Within LAK, neutral antisite Si on the Ge sublattice (site 3 of 11) in triclinic Ge11Si (space group P1) (36-atom cell, Si-rich) (remark: doubtful: it includes the strain energy of another functional's geometry) is found to have a defect formation energy of 0.00 eV.
YNiPt4 (space group Cmmm) was studied in r2SCAN, where its electronic DOS in a window of about ±0.4 eV centered on the Fermi energy equals 0.752 states/eV per atom.
A neutral S vacancy (site 4 of 7) in monoclinic ZnS (space group Cm) (42-atom cell, Zn-rich) was studied in r2SCAN (remark: doubtful: it includes the strain energy of another functional's geometry), where its defect formation energy equals 1.98 eV.
A sheet of BiSbSTe2 (space group R3m) (1 layer) was studied in r²SCAN+rVV10 (remark: doubtful), where its ionization energy equals 6.23 eV.
Within MACE-MPA-0 (machine-learned potential), a neutral Pt vacancy in Mg2PtAg (space group P4/mmm) (32-atom cell, from the pure elements) is found to have a defect formation energy of 1.77 eV.
The (11-20) surface of MgZnTe2 (space group R3m) (6.6 Å film) was studied in PBEsol, where its γ_surf equals 0.35 J/m2.
a (001)-oriented monoclinic LiAgF4 surface (space group P2_1/c) (4.0 Å film) was studied in HSE06@PBE, where its ionization energy equals 9.96 eV.
sphalerite ZnTe was studied in PET-OMAD-S (machine-learned potential), where its mean atomic volume equals 28.0 Å3/atom. When it is measured, the volume is 28.22 Å³/atom (diffraction).
HfGe3Si2N8 (space group Pm) was studied in PBEsol, where its theoretical electronic band gap equals 2.23 eV.
A two-dimensional crystal of monoclinic ordered In0.5AlGa0.5Se3 (space group Cm) (2 layers) was studied in PBE+D3 (remark: doubtful), where its ionization energy equals 5.82 eV.
a (11-20)-oriented WC-type VN surface (space group P-6m2) (6.9 Å film) was studied in PBE, where its electronic DOS in a window of about ±0.2 eV centered on the Fermi energy equals 0.695 states/eV per atom.
ReO3-type AlF3 was studied in PBEsol+D3(BJ), where its theoretical largest gap near EF equals 7.644 eV and its theoretical occupied-unoccupied gap equals 7.644 eV. When AlF3 (R-3c) is measured, the band gap is 11.0 eV (approximate value).
Within PET-MAD-S 1.6 (machine-learned potential), orthorhombic TaWMoSi6 (space group Fmm2) is found to have a mean atomic volume of 13.6 Å3/atom.
trigonal ordered NbS1.5Se0.5 (space group P3m1) was studied in PBE (remark: doubtful), where its electronic DOS in a window of about ±0.4 eV centered on the Fermi energy equals 0.686 states/eV per atom.
rhombohedral CuIrO3 (space group R-3c) was studied in LDA, where its theoretical electronic band gap equals 0.00 eV.
Within r2SCAN, a (100)-oriented orthorhombic Si2CGe surface (space group Pmn2_1) (6.8 Å film) (remark: doubtful: it includes the strain energy of another functional's geometry) is found to have a γ_surf of 1.25 J/m2.